Computed values

Formula, Space group, System, Theory, Remark, Result, experimental value
cubic perovskite CsCdF3, -, -, PBE+U, -, shear modulus (Hill average) 24.04 GPa; Young's modulus (Hill average) 62.75 GPa; elastic constant C11 94.03 GPa; elastic constant C12 33.58 GPa; elastic constant C44 20.61 GPa, "shear modulus 28.5 GPa (single crystal), C11 107.8 GPa (elastic wave velocities), C12 40.5 GPa (elastic wave velocities), C44 25 GPa (elastic wave velocities)"
In3GaSb4, R3m, -, PET-OMat-S (machine-learned potential), -, shear modulus (Hill average) 18.10 GPa; Young's modulus (Hill average) 46.91 GPa; elastic constant C11 66.05 GPa; elastic constant C12 26.86 GPa; elastic constant C13 21.04 GPa; elastic constant C33 75.32 GPa, -
RhCu, Pm-3m, -, PET-OMat-S (machine-learned potential), -, shear modulus (Hill average) 35.86 GPa; Young's modulus (Hill average) 100.6 GPa; energy relative to the Pmma structure 41.42 meV/atom; Poisson's ratio (Hill average) 0.403, -
Hg2SSe, P3m1, -, MACE-MPA-0 (machine-learned potential), -, shear modulus (Hill average) 12.89 GPa; Young's modulus (Hill average) 35.12 GPa; elastic constant C11 59.29 GPa; elastic constant C12 35.80 GPa; elastic constant C13 29.55 GPa; elastic constant C33 75.42 GPa, -
Al6C3As2, R-3m, -, MACE-MPA-0 (machine-learned potential), -, shear modulus (Hill average) 33.19 GPa; Young's modulus (Hill average) 90.37 GPa; elastic constant C11 149.2 GPa; elastic constant C12 95.19 GPa; elastic constant C13 70.06 GPa; elastic constant C33 211.4 GPa, -
NbAs, I4_1md, -, PBEsol, -, shear modulus (Hill average) 86.77 GPa; Young's modulus (Hill average) 222.5 GPa; elastic constant C11 278.3 GPa; elastic constant C12 144.3 GPa; elastic constant C13 117.9 GPa; elastic constant C33 228.6 GPa, -
InGaAlP3, Pmm2, -, PET-OMat-S (machine-learned potential), -, shear modulus (Hill average) 40.82 GPa; Young's modulus (Hill average) 103.0 GPa; Poisson's ratio (Hill average) 0.261; Vickers hardness (empirical estimate) 6.163 GPa; longitudinal speed of sound in a polycrystal 5.821 km/s; transverse speed of sound in a polycrystal 3.309 km/s, -
B1 LaP, -, -, MACE-MPA-0 (machine-learned potential), -, shear modulus (Hill average) 47.24 GPa; Young's modulus (Hill average) 115.3 GPa; elastic constant C11 149.8 GPa; elastic constant C12 27.92 GPa; elastic constant C44 39.81 GPa; Poisson's ratio (Hill average) 0.220, -
YGaAlN3, P1, -, PET-OMAD-S (machine-learned potential), -, shear modulus (Hill average) 67.65 GPa; Young's modulus (Hill average) 178.1 GPa; highest zone-centre vibration of the computed cell 743.9 cm⁻¹; energy relative to the Cc order 1.279 meV/atom, -
InGaAl2O6, R3, -, SevenNet-l3i5 (machine-learned potential), -, shear modulus (Hill average) 91.41 GPa; Young's modulus (Hill average) 237.0 GPa; elastic constant C11 355.9 GPa; elastic constant C12 149.7 GPa; elastic constant C13 106.3 GPa; elastic constant C33 316.5 GPa, -
cinnabar-type CdTe, -, -, PBE, -, shear modulus (Hill average) 15.38 GPa; Young's modulus (Hill average) 40.72 GPa; elastic constant C11 55.09 GPa; elastic constant C12 23.49 GPa; elastic constant C13 32.29 GPa; elastic constant C33 63.70 GPa, "CdTe (F-43m): shear modulus 14.2 GPa; CdTe (cubic, F-43m): Young's modulus 36.52 GPa"
CsRbLi4Br6, C2/m, -, PET-OMAD-S (machine-learned potential), -, shear modulus (Hill average) 9.95 GPa; Young's modulus (Hill average) 25.58 GPa; Poisson's ratio (Hill average) 0.286; longitudinal speed of sound in a polycrystal 3.013 km/s; transverse speed of sound in a polycrystal 1.649 km/s; elastic Debye temperature 181.5 K, -
Pb2SnHgTe4, P4/mmm, -, PET-MAD-S 1.6 (machine-learned potential), -, shear modulus (Hill average) 17.35 GPa; Young's modulus (Hill average) 45.25 GPa; elastic constant C11 66.28 GPa; elastic constant C12 39.65 GPa; elastic constant C13 18.12 GPa; elastic constant C33 65.34 GPa, -
SnGeBi4Se8, C2/m, -, LDA, -, shear modulus (Hill average) 30.70 GPa; Young's modulus (Hill average) 75.91 GPa; Poisson's ratio (Hill average) 0.236, -
Si6GeSn5, Cm, -, LDA, -, shear modulus (Hill average) 33.96 GPa; Young's modulus (Hill average) 85.26 GPa; Poisson's ratio (Hill average) 0.255; Vickers hardness (empirical estimate) 5.129 GPa; longitudinal speed of sound in a polycrystal 4.883 km/s; transverse speed of sound in a polycrystal 2.800 km/s, -
In2Ga3AlP6, Cm, -, PET-OMAD-S (machine-learned potential), -, shear modulus (Hill average) 37.81 GPa; Young's modulus (Hill average) 96.83 GPa; Poisson's ratio (Hill average) 0.280; Vickers hardness (empirical estimate) 5.710 GPa; longitudinal speed of sound in a polycrystal 5.478 km/s; transverse speed of sound in a polycrystal 3.026 km/s, -
wurtzite InP, -, -, optB88-vdW, -, shear modulus (Hill average) 29.90 GPa; Young's modulus (Hill average) 76.95 GPa; energy relative to the zinc blende structure 8.18 meV/atom; Poisson's ratio (Hill average) 0.287; Vickers hardness (empirical estimate) 4.515 GPa, "InP (F-43m): shear modulus 33 GPa, Young's modulus 95 GPa (polycrystal), Poisson's ratio 0.36; InP (sphalerite, F-43m): Knoop hardness 535 kgf/mm² (H15 load)"
Al2B3N4P, Cm, -, PET-OMAD-S (machine-learned potential), -, shear modulus (Hill average) 105.4 GPa; Young's modulus (Hill average) 272.4 GPa, -
Hf2Ti2MoN5, R3m, -, SevenNet-0 (machine-learned potential), -, shear modulus (Hill average) 78.32 GPa; Young's modulus (Hill average) 212.3 GPa; elastic constant C11 321.3 GPa; elastic constant C12 172.1 GPa; elastic constant C13 221.1 GPa; elastic constant C33 354.4 GPa, -
NiO, F-43m, -, PBE, doubtful, shear modulus (Hill average) 22.15 GPa; Young's modulus (Hill average) 63.34 GPa; elastic constant C11 165.6 GPa; elastic constant C12 142.9 GPa; elastic constant C44 34.59 GPa, "NiO (Fm-3m): shear modulus 84 GPa (298 K, fully dense), Young's modulus 231.9 GPa (single crystal, 298 K)"
GeSnS4, I-4, -, MACE-MPA-0 (machine-learned potential), -, shear modulus (Hill average) 11.04 GPa; Young's modulus (Hill average) 27.39 GPa; elastic constant C11 31.50 GPa; elastic constant C12 1.32 GPa; elastic constant C13 17.79 GPa; elastic constant C33 33.98 GPa, -
W2Se3Te, P-6m2, P3m1 atomic arrangement with 15% mixed pairs, PET-OMat-S+D3(BJ) (machine-learned potential), -, shear modulus (Hill average) 36.43 GPa; Young's modulus (Hill average) 89.39 GPa; highest zone-centre vibration of the computed cell 300.0 cm⁻¹; energy relative to the P-3m1 order with 20% unlike pairs -1.228 meV/atom; Poisson's ratio (Hill average) 0.227, -
VWN2, Pmm2, -, PET-OMat-S (machine-learned potential), -, shear modulus (Hill average) 202.0 GPa; Young's modulus (Hill average) 509.4 GPa; Poisson's ratio (Hill average) 0.261; longitudinal speed of sound in a polycrystal 7.387 km/s; transverse speed of sound in a polycrystal 4.202 km/s; elastic Debye temperature 655.8 K, -
ZrSSe, P3m1, -, rev-vdW-DF2, -, shear modulus (Hill average) 25.67 GPa; Young's modulus (Hill average) 62.70 GPa; elastic constant C11 126.4 GPa; elastic constant C12 26.20 GPa; elastic constant C13 10.27 GPa, -